{"compound": "LaAl3", "space_group": "P6_3/mmc", "method": "the RPA on two polymorphs (on r²SCAN's orbitals)", "random-phase approximation (RPA) energy referenced to the alternative crystal structure [meV per atom]": 68}
{"compound": "SrCa3CdO5", "space_group": "Immm", "method": "DFT-r2SCAN", "V/N [A^3/atom]": 15}
{"compound": "Sb2O3", "space_group": "P-3m1", "method": "r²SCAN+rVV10", "V/N [A^3/atom]": 18, "experiment": "Sb2O3 (Fd-3m): volume = 17.34 Å³/atom (diffraction)"}
{"compound": "PtSnOsTe2S", "space_group": "P2_1", "method": "DFT-r2SCAN", "heat of formation [eV/atom]": -0.3}